Simulation summary

Compound, Symmetry, System, Functional, Remark, Result, expt.
Mg5SSe4, Immm, -, r2SCAN, -, calculated minimum direct energy gap 2.473 eV, -
Al₂Te₃ (dialuminum tritelluride), Cc, at 1 GPa, HSE06, -, calculated minimum direct energy gap 2.240 eV, "Al2Te3 (hexagonal, P63mc) at ambient pressure: band gap = 2.3 eV"
In₂ZnCu₂Se₄S, Cm, -, SCAN+rVV10, doubtful: it includes the strain energy of another functional's geometry, "E_mix (ref. Cu₂ZnIn₂S₅ and Cu₂ZnIn₂Se₅, both Cm) 0.295 meV/atom", -
MgGeP2, I-42d, -, r2SCAN, -, volume 22 Å^3/atom, -
Sc2Br4ICl, Cm, -, r²SCAN+D3(BJ), -, lowest optical-branch frequency at the BZ center (negative for an imaginary mode) 51.72 cm⁻¹, -
ordered Cs₀.₅Rb₀.₅VN₂, F4̄3m, +2% uniaxial strain along [110], PET-OMAD-S (machine-learned potential), without LO-TO splitting, highest optical phonon frequency at Γ 1047 cm⁻¹, -
Hf₂H₄Se₃S, Cm, -, HSEsol, -, calculated VBM–CBM gap 1.3 eV, -
Ti4TaC4, I4/m, -, GFN1-xTB (tight binding), -, volume 10 Å^3/atom, -
MnCu₂SiSe₄, I4̄2m, +1.6% biaxial strain in the (001) plane, r2SCAN, -, volume 22 Å^3/atom, -
In3GaSb4, Amm2, -, r2SCAN, -, lowest optical-branch frequency at the BZ center (negative for an imaginary mode) 33.43 cm⁻¹; direction-averaged lattice contribution to the thermal conductivity at 300 K 11.82 W/m·K; average κ_L at 300 K (isotopically pure) 11.90 W/m·K, -
rhombohedral elemental selenium, R3̄, at 8 GPa, vdW-DF3-opt2, -, calculated minimum direct energy gap 0.475 eV, Se (P3221) at ambient pressure: smallest direct gap = 1.95 eV (at an unstated temperature)
Mo₂P₃, P6̄m2, -, r2SCAN, -, 300 K lattice-scattering resistivity in the basal plane 16.96 μΩ cm; phonon contribution to the c-axis resistivity at 300 K 351.8 μΩ cm; dimensionless electron–phonon coupling λ_el-ph 0.192; electron mean free path at 300 K 12.54 nm, -